Measurements on HfO2 (phase not stated) find an electron affinity of 2.7 eV. r²SCAN gives the anatase HfO2(100) surface (6.0 Å thick film) an electron affinity of 2.15 eV. DFT-LDA predicts that the beta-Sn(101) surface (5.7 Å thick film) has a density of states within about 0.2 eV of the Fermi level of 0.365 states/eV per atom. MACE-MPA-0+D3(BJ) (machine-learned potential) gives ordered Zn0.25Cd0.75Se (#121) (remark: doubtful: it relaxed to a cell whose proportions differ from the given one's by over 8%) a bulk modulus of 21 GPa. GGA-PBEsol gives tantalum substituting for niobium in delta′-NbN (#194) (with 12.5% tantalum) a density of states within about 0.4 eV of the Fermi level of 0.199 states/eV per atom. DFT-LDA predicts that the Co1 Ir1 Ni1 Si6(11-20) surface (#156) (3.9 Å thick film) has a density of states within about 0.2 eV of the Fermi level of 0.427 states/eV per atom. GGA-PBEsol predicts that Co1 Cs2 F6 Na1 (#166) has a largest spin moment on one atom of 2.986 μB. GGA-PBE gives the Mn1 Ni1 O2(110) surface (#123) (8.7 Å thick film) (remark: not the ground state; doubtful) a surface energy of 0.46 J/m2. HSE gives a two-dimensional crystal of Sc2 Te3 (#166) (3L) an ionization potential of 5.53 eV. PET-OMAD-S (machine-learned potential) gives Ta2Nb2BC (P-3m1) a volume of 14.1 Å³/atom. GGA-PBE gives the As1 Nb1 P1 Ta1(010) surface (#7) (9.6 Å thick film) a work function of 4.05 eV. r²SCAN+D3(BJ)-ATM gives the (11-20) surface of KO3Br (R3m) (11.8 Å film) an electron affinity of 2.26 eV. GGA-PBE predicts that the N2 Ti1 W2 Zr1(010) surface (#38) (7.0 Å thick film) (remark: doubtful: the cell's symmetry or starting geometry may have kept it from a lower structure) has a work function of 4.38 eV. As measured, Ag (Fm-3m) has a mean surface energy of 1.14 J/m². GGA-PBE gives the (0001) surface of hcp Ag (P63/mmc) (9.6 Å film) a surface energy of 0.71 J/m2. MACE-MPA-0 (machine-learned potential) predicts that Li4 O4 Si1 (#63) has a bulk modulus of 88 GPa. GGA-PBEsol gives a neutral aluminum-on-gallium antisite defect in Al1 Ga1 O3 (#155) (40-atom host supercell, chemical potentials taken from the elemental phases) a formation energy of -2.92 eV. DFT-LDA gives the (001) surface of MoNi4 (I4/m) (7.0 Å film) a density of states within about 0.2 eV of the Fermi level of 1.007 states/eV per atom. DFT-LDA gives a sheet of 2H-LaBr2 (P63/mmc) (2 layers) a work function of 4.31 eV. PW91 predicts that the C1 Ge4 Si3(11-20) surface (#156) (7.6 Å thick film) has an ionization potential of 4.74 eV. PET-OMat-S (machine-learned potential) gives Co2Ag (I4/mmm) a shear modulus (Hill average) of 53.60 GPa, a Young's modulus (Hill average) of 141.5 GPa, an elastic constant C11 of 205.4 GPa, an elastic constant C12 of 76.90 GPa, an elastic constant C13 of 111.2 GPa and an elastic constant C33 of 166.7 GPa. mBJ gives gold substituting for palladium in Pd1 Sb1 Sc1 (#44) (+0.75% biaxial strain in the (110) plane (indexed on the ordered cell), 1 in 8) (remark: doubtful) a net spin moment of the cell of 0.259 μB and a largest spin moment on one atom of 0.014 μB. GGA-PBEsol gives the Lu2 O7 Si2(110) surface (#12) (10.6 Å thick film) a surface energy of 1.06 J/m2. Experiment gives bulk CdCl2 (R-3m) a band gap of 6.4 eV (single crystal, near-normal-incidence reflectance). LDA (VWN) predicts that a sheet of CdCl2 (R-3m) (1 layer) has a computed smallest direct gap of 3.744 eV. PET-OMAD-S (machine-learned potential) gives Hf1 Se2 Si2 Zr1 (#99) (remark: doubtful: it relaxed to a cell whose proportions differ from the given one's by over 8%) a volume of 17.8 Å³/atom. SCAN gives ordered Hf0.75Ti0.25N (#221) a density of states within about 0.4 eV of the Fermi level of 0.356 states/eV per atom. RPBE predicts that the Al1 Au2 Mn1(110) surface (#225) (9.0 Å thick film) has a work function of 4.46 eV. GGA-PBE predicts that a two-dimensional crystal of Hg1 S2 Sb1 Se1 has an electron affinity of 4.75 eV. GGA-PBE gives the Ba1 Lu2 Zr1(11-20) surface (#187) (6.9 Å thick film) a work function of 1.51 eV. GGA-PBE predicts that Fe substituting for Ni (site 2 of 2) in Co2Ni3Si10 (C2/m) (1 in 6) has a substitution energy of -0.15 eV. GGA-PBE predicts that InGaAl2Se6 (R3) has a highest zone-centre vibration of the computed cell of 285.2 cm⁻¹ and an energy of mixing from GaAlSe3 and InAlSe3 in the R32 structure of 2.484 meV/atom. PBE+D3(BJ) gives a two-dimensional crystal of I1 P1 W1 (#186) (layer number N = 1) a computed band gap of 0.00 eV. r²SCAN+rVV10 predicts that the tetragonal GdC2(110) surface (5.2 Å thick film) (remark: not the ground state; doubtful: it includes the strain energy of another functional's geometry) has a surface energy of 0.94 J/m2. r²SCAN predicts that ordered AlP0.125As0.875 (#8) has a volume of 22.6 Å³/atom.